BLYP predicts that Bi replacing Sn in ordered ZnSn0.5Si0.5N2 [#82] (1/5 substitution) (remark: doubtful: it includes the strain energy of another functional's geometry) has a ΔE_sub of 2.40 eV.
r²SCAN gives the (111) surface of Ni6BSn2 [Fm-3m] (4.3 Å film) a workfunction of 4.79 eV.
HSE gives a neutral Hf vacancy in HfIrGe [P63mc] (36-atom cell) a density of electronic states g(E) within roughly 0.4 eV on either side of the Fermi level of 0.462 states/eV per atom.
EAM (force field) predicts that Ni6Cu7Al [Amm2] has an incompressibility of 105 GPa.
PET-OMat-S (machine-learned potential) gives Pd substituting for Rh (14-fold site) in Ti2FeRh5B2 [P4/mbm] (1 in 20) a ΔE_sub of 0.57 eV.
HSE gives Cs2H2SSe [#2] a strong-absorption onset (α = 10 μm⁻¹) of 4.642 eV, a reflectance (589 nm) of 7.371 %, a real refractive index (589 nm) of 1.745, an extinction coefficient k at 589 nm of 0.000, a real refractive index (193 nm) of 1.907 and an extinction coefficient k at 193 nm of 0.443.
r²SCANh predicts that a neutral Rb interstitial in Rb2Mn3S4 [C2/m] (36-atom cell) (remark: not the ground state) has a computed largest spacing between adjacent energy levels near the Fermi level of 1.614 eV, a total magnetic moment per cell of 59 Bohr magnetons and a largest atomic spin magnetic moment of 4.354 Bohr magnetons.
DFT-LDA gives MnNi3Ga2(11-20) [#164] (slab thickness = 8.1 Å) a computed energy band gap of 0.00 eV.
HSE06+D3 gives Si2Te2I [#2] a lattice constant a of 6.843 Å, a b lattice parameter of 7.559 Å, a unit-cell parameter c of 8.122 Å, a D_calc of 3.986 g/cm^3, a mean nearest-neighbour (NN) spacing of 2.433 Å and a mean interlayer distance of 7.784 Å.
r²SCAN gives AlB2-type vanadium diboride a computed energy band gap of 0.00 eV. In experiments on it, the band gap is 0 eV (a metal, no gap).
DFT-LDA predicts that BaAgBi(100) [#129] (slab thickness = 7.5 Å) (remark: doubtful: it includes the strain energy of another functional's geometry) has a surface energy γ of 0.73 J/m².
HSE gives Sn replacing Bi in Zr4Bi3 [#220] (1/12 substitution) a density of electronic states g(E) within roughly 0.4 eV on either side of the Fermi level of 0.574 states/eV per atom.
optPBE-vdW predicts that a neutral missing Fe atom in HfRu2FeC [#123] (30 atoms per supercell) has a density of electronic states g(E) within roughly 0.4 eV on either side of the Fermi level of 0.610 states/eV per atom, a spin polarisation in the vicinity of the Fermi level of -2.04 %, a total magnetic moment per cell of 0.946 Bohr magnetons and a largest atomic spin magnetic moment of 0.785 Bohr magnetons.
HSE predicts that Ta2NbAsP2(010) [#38] (slab thickness = 19.9 Å) has a workfunction of 4.26 eV.
M06-SX gives ordered MgS0.5Se0.5 [#122] a computed largest spacing between adjacent energy levels near the Fermi level of 4.250 eV and a computed gap between the highest occupied and lowest unoccupied levels of 4.250 eV.
r²SCAN gives MgY2Pt3Ge4 [P-4m2] a density of electronic states g(E) within roughly 0.4 eV on either side of the Fermi level of 0.315 states/eV per atom.
GGA-PBEsol gives Sn replacing Ti (site 2 of 3) in ordered Zr0.5Ti0.5N [#5] (1/8 substitution) a lattice constant a of 10.82 Å, a b lattice parameter of 6.275 Å, a unit-cell parameter c of 5.411 Å, a ⟨d⟩ from the doped site to its 6 NNs of 2.178 Å and a lattice volume change on a per-atom basis of 2.043 %.
PET-OMAD-S (machine-learned potential) gives AlIn4NAs3Sb [#8] a transverse elastic wave velocity in the polycrystal of 2.095 km/s and an elastic-constant Debye temperature TD of 239.8 K.
rVV10 gives HfSnS4 [C2/c] an incompressibility of 36 GPa.
r²SCAN predicts that SrRhAs(11-20) [#194] (slab thickness = 4.2 Å) has a mean nearest-neighbour (NN) spacing of 2.559 Å, a separation of the film's two opposite outermost atomic planes of 2.217 Å and a shortest interatomic contact of 2.276 Å.
GGA-PBEsol gives CeOsSi3(100) [#107] (slab thickness = 10.4 Å) a surface energy γ of 1.69 J/m².
DFT-LDA gives Au3Cu [#221] a density of electronic states g(E) within roughly 0.4 eV on either side of the Fermi level of 0.258 states/eV per atom.
rev-vdW-DF2 predicts that ordered Hf0.2Zr0.8S0.2Se1.8 [#8] has a ΔE_mix vs. Cm Hf5SSe9 and Cm Zr5SSe9 of -0.921 meV/atom.
HISS gives ScBiO4(001) [#13] (slab thickness = 8.0 Å) a valence band maximum below the vacuum level of 8.61 eV.
r²SCAN+SOC gives Y3PdAg2 [#123] a density of electronic states g(E) within roughly 0.2 eV on either side of the Fermi level of 0.673 states/eV per atom.
GGA-PBEsol predicts that Rh2PdZn3 [#123] has a frequency of the lowest Γ-point optical mode (negative values denote imaginary frequencies) of 107.7 1/cm.
HSE predicts that Pb replacing As (site 4 of 4) in Hf2Zr2Ni3As8 [#115] (doped with 12.5% lead) has a density of electronic states g(E) within roughly 0.4 eV on either side of the Fermi level of 0.349 states/eV per atom.
PBEsol+DMFT predicts that CaRuFeP2 [#119] has a largest long-lived d-shell local moment in the paramagnetic state of 0.188 Bohr magnetons and a maximum equal-time d-shell moment of 1.678 Bohr magnetons.
r²SCAN+rVV10 gives PdAl2 [Fm-3m] a density of electronic states g(E) within roughly 0.4 eV on either side of the Fermi level of 0.377 states/eV per atom.
r²SCAN gives Se replacing N in wurtzite aluminum nitride [#186] (1/24 substitution) a computed largest spacing between adjacent energy levels near the Fermi level of 4.356 eV and a computed gap between the highest occupied and lowest unoccupied levels of 0.000 eV. Experiment gives undoped AlN (wurtzite, P63mc) a band gap of 6.2 eV (298 K).
r²SCAN predicts that ordered Rb1.5KLi0.5Bi [#166] has a computed energy band gap of 0.62 eV.
PBEsol+D3(BJ) gives a neutral O interstitial in SrMg6Au4 [P-6m2] (33-atom cell, from the pure elements) (remark: doubtful: it includes the strain energy of another functional's geometry) a ΔEf of -3.48 eV.